How well do first-principles methods describe Ni2VGa (Fm-3m)?

Lattice constant a
- experiment: 5.806 Å (diffraction)
- calculated, PBEsol: 5.724 Å
- calculated, optB88-vdW: 5.794 Å
- calculated, LAK: 5.824 Å
- calculated, vdW-DF3-opt2: 5.762 Å
- calculated, r²SCAN: 5.741 Å
- calculated, rVV10: 5.83 Å
- calculated, BEEF-vdW: 5.83 Å
- calculated, PBE: 5.804 Å
- calculated, HSEsol: 5.704 Å
- calculated, LDA: 5.663 Å
- calculated, HSE06+D3: 5.733 Å
- calculated, r2SCAN+rVV10: 5.724 Å
- calculated, PBE0: 5.743 Å
- calculated, HSE06: 5.83 Å

Volume
- experiment: 12.23 Å³/atom (diffraction)
- calculated, PBE0: 11.84 Å³/atom
- calculated, PET-OMat (a learned potential that was trained on PBE), at its own relaxed structure and not DFT's: 12.14 Å³/atom
- calculated, LAK: 12.34 Å³/atom
- calculated, r2SCAN-L: 12.01 Å³/atom
- calculated, HSEsol: 11.6 Å³/atom
- calculated, optB88-vdW: 12.16 Å³/atom
- calculated, BLYP: 12.76 Å³/atom
- calculated, PET-OMat-S (machine-learned potential): 12.14 Å³/atom
- calculated, r²SCAN: 11.83 Å³/atom
- calculated, PBEsol: 11.72 Å³/atom
- calculated, HSE06+D3: 11.78 Å³/atom
- calculated, HSE06: 11.82 Å³/atom
- calculated, r2SCAN+rVV10: 11.72 Å³/atom
- calculated, vdW-DF-cx: 11.8 Å³/atom